When Li2Ca3Si2B12 (I4/mmm) is calculated with DFT (r2SCAN), the bulk modulus B is 94 GPa.

We ran DFT (PBE) on FeCoP (P4/nmm) and found that its E_form is -0.50 eV per atom.

We ran hybrid DFT (HSE06) on ordered AlAs0.5P0.5 (I-42d) and found that its theoretical band gap is 2.15 eV.

We ran the free ion's multiplets on Ra3Pr4O9 (R3) and found that its effective paramagnetic moment μ_eff of the isolated f-electron ion at 300 K is 3.6 μB.

When RbCu3PdO6 (P-3m1) (double counting: following, kelvin: 600) is calculated with PBEsol+DMFT at 600 K, paramagnetic, the DMFT gap in the paramagnetic phase is 0.0 eV, the correlation-induced mass enhancement calculated with DMFT is 2.6, the Sommerfeld coefficient γ per formula unit from DMFT is 49.3 mJ/(mol K²), the largest PM-state long-lived site magnetic moment along one axis calculated with DMFT is 0.5 μB and the largest instantaneous local magnetic moment along one axis from DMFT is 0.90 μB.

We ran DFT (r2SCAN) on TiMnSi (P-62m) and found that its density is 5.08 g/cm3, its decomposition energy ΔEd (compound minus competing phases) is -105 meV atom⁻¹, its cohesive energy Ec is 4.86 eV per atom and its electronic DOS g(EF) is 0.44 per eV per atom.

We ran DFT (r2SCAN) on ZrCoGa5 (P4/mmm) and found that its density is 7.48 g/cm3, its cohesive energy Ec is 3.93 eV per atom and its electronic DOS g(EF) is 0.316 per eV per atom.

We ran r2SCAN+rVV10 on CsCdSb (P4/nmm) and found that its E_form is -0.54 eV per atom.

We ran DFT (r2SCAN) on W3Ir (Pm-3n) and found that its mean atomic volume is 15.5 Å³ per atom.

We ran DFT (r2SCAN) on caustic potash (Cmc21) and found that its shear modulus G is 11 GPa and its modulus of elasticity is 28 GPa.

We ran DFT (r2SCAN) on TmMg5Tl3 (Amm2) and found that its mean atomic volume is 23.6 Å³ per atom.

We ran PBEsol+DMFT at 600 K, paramagnetic on MnHPO3 (R-3) (double counting: following, kelvin: 600) and found that its PM-phase electronic gap within DMFT is 6.2 eV, its largest PM-state long-lived site magnetic moment along one axis calculated with DMFT is 4.9 μB and its largest instantaneous local magnetic moment along one axis from DMFT is 4.87 μB.

When BaO (Fm-3m) is measured, the smallest direct gap is 3.98 eV (NaCl type, single crystal, 2 K, direct gap at X point) and the density is 5.992 g/cm³ (cubic, single crystal, 298 K). We ran HSEsol on rock-salt baria (Fm-3m) and found that its theoretical smallest direct band-gap energy Eg,dir is 3.08 eV, its density is 6.21 g/cm3 and its decomposition energy ΔEd (compound minus competing phases) is -492 meV atom⁻¹.

We ran DFT (PBE) on Rb2LiNdH5 (P4/nmm) and found that its E_form is -0.35 eV per atom.

In experiments on TlGaS2 (C2/c), the smallest direct gap is 2.62 eV (monoclinic, single crystal, low temperature, exciton peak plus estimated exciton binding energy, exciton absorption), the band gap is 2.45 eV (direct) and the density is 5.72 g/cm³ (single crystal, 293 K). We ran HSEsol on monoclinic thallium thiogallate and found that its theoretical smallest direct band-gap energy Eg,dir is 2.30 eV, its theoretical band gap in the presence of spin-orbit coupling is 1.97 eV, its density is 5.73 g/cm3 and its decomposition energy ΔEd (compound minus competing phases) is -38 meV atom⁻¹.

We ran r2SCAN+rVV10 on TlVF3 (P63/mmc) and found that its mean atomic volume is 14.9 Å³ per atom.

We ran r2SCAN+U on Sr2CrRuO6 (Pmma) and found that its largest atom-resolved magnetic moment is 2.25 μB, its saturation magnetization is 0.00 T and its E(lowest non-FM order) − E(FM) is -204 meV per magnetic atom.

We ran DFT (r2SCAN) on antiperovskite La3InN and found that its shear modulus G is 45 GPa and its modulus of elasticity is 112 GPa.

When ordered CaGeI0.5Cl2.5 (P-3m1) is calculated with r2SCAN+rVV10, the mean atomic volume is 29.0 Å³ per atom.

Experiment gives Sr2FeO3F (K2NiF4 type) a Néel temperature of 358 K. We ran r2SCAN linear response, Monte Carlo on Sr2FeO3F (P4/nmm) and found that its Néel temperature from linear-response theory is 396 K.

We ran DFT (r2SCAN) on Ti5Be2B4 (Immm) and found that its mean atomic volume is 11.0 Å³ per atom.

We ran DFT (r2SCAN) on NiFe2VO6 (P21) and found that its theoretical band gap is 0.68 eV.

We ran DFT (PBEsol) on SrRh2Sb2 (P3221) and found that its density is 7.45 g/cm3 and its electronic DOS g(EF) is 0.084 per eV per atom.

When K2NiSn3As4 (P-3m1) is calculated with DFT (r2SCAN), the mean atomic volume is 26.4 Å³ per atom.

We ran DFT (r2SCAN) on MgZn2P2 (R3m) and found that its density is 3.74 g/cm3, its decomposition energy ΔEd (compound minus competing phases) is 28 meV atom⁻¹ and its cohesive energy Ec is 2.74 eV per atom.

We ran DFT (r2SCAN) on GdBi2O4F (P2/m) and found that its mean atomic volume is 15.8 Å³ per atom.

When Na3WO3F3 (R3) is calculated with DD-r2SCANH with spin-orbit coupling, the theoretical band gap is 8.72 eV.

When K4Fe3F12 (R-3m) is measured, the net moment is 0.285 μB/atom (at 10 K, by magnetisation and neutron diffraction, on a powder). When K4Fe3F12 (R-3m) is calculated with r2SCAN+U (remark: the magnetic order is undecided), the largest atom-resolved magnetic moment is 4.00 μB, the saturation magnetization is 0.26 T and the E(lowest non-FM order) − E(FM) is -47 meV per magnetic atom.

We ran hybrid DFT (HSE06) on Ag2Pb2O3 (P-1) and found that its theoretical band gap is 1.45 eV.

When Cs4CaCr3Br12 (Im-3) is calculated with DFT (r2SCAN), the net magnetization is 0.60 μB/atom.

We ran DFT (r2SCAN) on CaRu2Si (R-3m) and found that its density is 6.69 g/cm3, its cohesive energy Ec is 5.18 eV per atom and its electronic DOS g(EF) is 0.75 per eV per atom.

In the lab, Li2S (Fm-3m) shows a density of 1.64 g/cm³. We ran hybrid DFT (HSE06) on antifluorite Li2S (Fm-3m) and found that its theoretical smallest direct band-gap energy Eg,dir is 5.39 eV and its density is 1.67 g/cm3.